| Crystal | Symmetry | Case | Method | Average volume per atom [Å3/atom] | experiment |
|---|---|---|---|---|---|
| rhombohedral In2CTe | R3m, no. 160 | (0001) in-plane biaxial strain of +2% | DFT-PBEsol | 25 | - |
| cubic Fe7Ni | Im-3m, no. 229 | uniaxial [110] strain of +3% | MACE-MPA-0 (machine-learned potential) | 12 | - |
| beta-Si3N4 | P63/m, no. 176 | uniaxial [1-100] strain of +1% | PET-OMat-S (machine-learned potential) | 11 | unstrained Si3N4 (P63/m): volume = 10.39 Å³/atom (200 K, diffraction) |
| hcp Re | - | (11-20) in-plane biaxial strain of +2% | DFT-PBE | 15 | unstrained Re (P63/mmc): volume = 14.71 Å³/atom (diffraction) |